FeB-type ThSi: calculated and measured properties

Density. Calculations give 8.86 g/cm³ with DFT-r2SCAN, 8.89 g/cm³ with DFT-PBE, 8.94 g/cm³ with r²SCAN+rVV10, 8.93 g/cm³ with derived from the RPA on the volume (on r²SCAN's orbitals) and 9.18 g/cm³ with DFT-PBEsol. In the lab it is 9.03 g/cm³ (orthorhombic, theoretical density) and 8.962 g/cm³ (X-ray).

Volume. Calculations give 24.15 Å³/atom with DFT-HSE06, 23.85 Å³/atom with OFR2, 24.43 Å³/atom with PET-OMATPES (a learned potential that was trained on r²SCAN), at its own relaxed structure and not DFT's, 24.2 Å³/atom with PBE0, 24.39 Å³/atom with DFT-r2SCAN, 23.61 Å³/atom with MS2, 24.28 Å³/atom with DFT-PBE, 23.13 Å³/atom with DFT (LDA), 25 Å³/atom with LAK, 24.44 Å³/atom with r²SCAN-L, 24.39 Å³/atom with r²SCANh, 23.78 Å³/atom with HSEsol, 24.54 Å³/atom with optB88-vdW and 23.52 Å³/atom with DFT-PBEsol. In the lab it is 24.08 Å³/atom (diffraction).

Formation energy. Calculations give -0.718 eV/atom with DFT-r2SCAN, -0.728 eV/atom with PET-OMATPES (a learned potential that was trained on r²SCAN), at its own relaxed structure and not DFT's, -0.689 eV/atom with DFT (LDA), -0.73 eV/atom with r²SCAN+D4, -0.839 eV/atom with PBE0, -0.694 eV/atom with PET-OMat (a learned potential that was trained on PBE), at its own relaxed structure and not DFT's, -0.727 eV/atom with DFT-PBEsol, -0.831 eV/atom with DFT-HSE06, -0.693 eV/atom with BEEF-vdW, with its ensemble's spread, -0.695 eV/atom with DFT-PBE, -0.734 eV/atom with r²SCAN, corrected for spin-orbit coupling, -0.551 eV/atom with BLYP, -0.755 eV/atom with AM05 and -0.738 eV/atom with r²SCAN+SOC. Measurements give -128 kJ/mol, or -0.6633 eV/atom (formation enthalpy, orthorhombic, 298 K) and -126 kJ/mol, or -0.653 eV/atom (formation enthalpy, 298 K).